First-principles data

crystal, symmetry, system, theory, remark, result, experimental value
tetragonal AuIn₂LiSe₄, I4̄, -, PBE, doubtful: it includes the strain energy of another functional's geometry, heat of formation -0.58 eV atom⁻¹, -
wurtzite silicon carbide, -, -0.5% [0001] uniaxial strain, WC, without LO-TO splitting, highest optical phonon frequency at Γ 832 cm⁻¹, "unstrained SiC (3-layer polytype, F-43m): highest zone-centre phonon = 795 cm⁻¹ (Raman)"
Nb3Te4, P63/m, "+1.5% biaxial strain in the (0001) plane, other dimensions held", PBEsol, -, "near-Fermi-level density of states (DOS, window half-width ≈ 0.4 eV) 0.441 states/eV per atom", -
ferroelectric LiNbO3, R3c, -1% uniaxial strain along [1-100], r2SCAN+D3(BJ), -, one-third of the trace of the high-frequency dielectric tensor 4.905; isotropically averaged refractive index n(λ → ∞) 2.215, "unstrained LiNbO3 (R3c): electronic permittivity = 4.5 (single crystal, at 1060 nm, square of refractive index at 1.06 um), refractive index = 2.3 (at 488 nm, 298 K)"
trigonal AuGaO₂, P3m1, -, PBE, doubtful, "near-Fermi-level density of states (DOS, window half-width ≈ 0.2 eV) 0.289 states/eV per atom", -
K2NaAsCl6, Fm-3m, -, PET-MAD-S 1.6+D3(BJ) (machine-learned potential), -, mean atomic volume 26.8 Å³/atom, -
orthorhombic lithium iron nitride, Ibam, at 12 GPa, PBE, -, net magnetization 0.11 μB per atom, -
tetragonal GaN₂Sc, P4/mmm, -, r2SCAN, -, theoretical density 5.590 g cm⁻³; average nearest-neighbor distance ⟨dNN⟩ 2.193 Å; a-axis lattice constant 3.102 Å; lattice constant c 4.406 Å; average Ga-site bond length (6 nearest neighbors) 2.197 Å, -
trigonal C₃GeSi₃Sn, P3m1, -, r2SCAN+rVV10, -, "near-Fermi-level density of states (DOS, window half-width ≈ 0.2 eV) 0.188 states/eV per atom", -
orthorhombic Si₄TaTi, F222, -, PBE, -, mean atomic volume 14.5 Å³/atom, -
orthorhombic AgInSeTe, I2₁2₁2₁, "(001) biaxial strain, ε = -1.6%", PET-OMAD-S (machine-learned potential), -, mean atomic volume 29.8 Å³/atom, -
orthorhombic Ba₂O₆ScTa, Pmm2, -, GW (G0W0 from PBE), -, calculated smallest direct gap 3.019 eV, "Ba2O6ScTa (Fm-3m): band gap = 4.66 eV (powder, diffuse reflectance)"
rhombohedral NNbSiV, R3m, at 6 GPa, WC, -, "near-Fermi-level density of states (DOS, window half-width ≈ 0.2 eV) 0.963 states/eV per atom; mean Fermi velocity ⟨vF⟩ 2.963 10⁵ m/s", -
H2CdO2, P-3m1, +0.5% biaxial strain in the (0001) plane, r2SCAN+D3(BJ), -, calculated band gap 2.22 eV, "H2CdO2 (P-3m1): band gap = 4.45 eV (nanostructure, 40 nm, optical absorption)"
SnSi7, P-43m, on the lattice of GeSi7, PBE, -, average nearest-neighbor distance ⟨dNN⟩ 2.368 Å; average Sn-site bond length (4 nearest neighbors) 2.503 Å, -
2H-germanium, -, -, PBE, -, arithmetic mean of the Voigt and Reuss shear moduli 43.64 GPa; Hill Young's modulus EH 105.2 GPa; C11 123.0 GPa; C12 32.55 GPa; C13 20.60 GPa; C33 143.4 GPa, "Ge (Fd-3m): shear modulus = 54.8 GPa, Young's modulus = 128 GPa"
tetragonal PTO, P4mm, at 8 GPa, r2SCAN, -, calculated smallest direct gap 2.145 eV, -
trigonal As₅In₆P, P3m1, "(0001) biaxial strain, ε = +2.4%", GFN1-xTB (tight binding), -, mean atomic volume 28.5 Å³/atom, -
hexagonal CrN₃Sr₃, P6₃/m, -, PET-OMat-S (machine-learned potential), -, mean atomic volume 20.3 Å³/atom, -
tin monoxide, -, "two-dimensional (2D) nanosheet, +2.25% in-plane uniaxial strain perpendicular to the shortest lattice vector, other dimensions fixed", PBE, -, "elastic strain energy 1.649 meV per atom; σ2D (uniaxial, tensile positive) 0.762 N/m", -
hexagonal Cu₂Na, P6/mmm, -, PBE, -, calculated band gap 0.00 eV, -
monoclinic Al₈S₂Se₃Te₃, Pm, -, PET-MAD-S 1.6+D3(BJ) (machine-learned potential), -, lowest zone-centre optic mode frequency (negative when imaginary) 17.09 cm⁻¹, -
cubic CaMn₆O₈, Fm3̄m, -, PBE+U, -, largest atomic spin magnetic moment 4.270 μB, -
Cu3GeO4, Cm, at 12 GPa, rev-vdW-DF2, -, a-axis lattice constant 4.245 Å; b-axis lattice constant 4.116 Å; theoretical density 7.117 g cm⁻³; average nearest-neighbor distance ⟨dNN⟩ 1.992 Å; longest Ge–X distance (X = first-shell neighbor) 2.087 Å; volume change -14.99 %, -
lonsdaleite silicon, -, -0.5% [11̄00] uniaxial strain, PBE0, -, calculated band gap 1.67 eV, "unstrained Si (4H, P63/mmc): optical gap = 1.2 eV (single crystal)"
Cd2SeTe, R-3m, -, PBEsol, -, "near-Fermi-level density of states (DOS, window half-width ≈ 0.2 eV) 0.291 states/eV per atom; mean Fermi velocity ⟨vF⟩ 4.858 10⁵ m/s", -
WMoO6, -, "sheet, +4.5% biaxial strain in its plane", HSE06@PBE, doubtful, ionisation energy 10.20 eV, -
cubic manganese telluride, Fm3̄m, "AFM, alternating (001) planes", PBEsol, -, "near-Fermi-level density of states (DOS, window half-width ≈ 0.4 eV) 0.679 states/eV per atom; largest atomic spin magnetic moment 3.987 μB; energy relative to the FM-initialized state 3.21 meV per Mn atom", "MnTe (P63/mmc): ordered moment = 4.35 μB (single crystal, for Mn, single-crystal neutron diffraction at 90 K)"
tetragonal BTO, P4mm, +0.5% [100] uniaxial strain, GLLB-SC, doubtful, hole conductivity effective mass (directional harmonic mean) 1.417 m0, -
hexagonal S₆SnTa₃, P6₃/mcm, "(112̄0) biaxial strain, ε = -2.4%", PBEsol, -, elastic strain energy 12.07 meV per atom; mean in-plane stress (negative in compression) -3.988 GPa, -
fluorite silica, -, -, LDA, doubtful: it includes the strain energy of another functional's geometry, heat of formation -2.04 eV atom⁻¹, "SiO2 (P3121): formation enthalpy = -910.9 kJ/mol, or -3.147 eV/atom (298 K, Kubaschewski thermochemical tables)"
vanadium disulfide, -, "two-dimensional (2D) nanosheet, +3% in-plane uniaxial strain perpendicular to the shortest lattice vector, other dimensions fixed", PBEsol, doubtful, elastic strain energy 7.810 meV per atom, -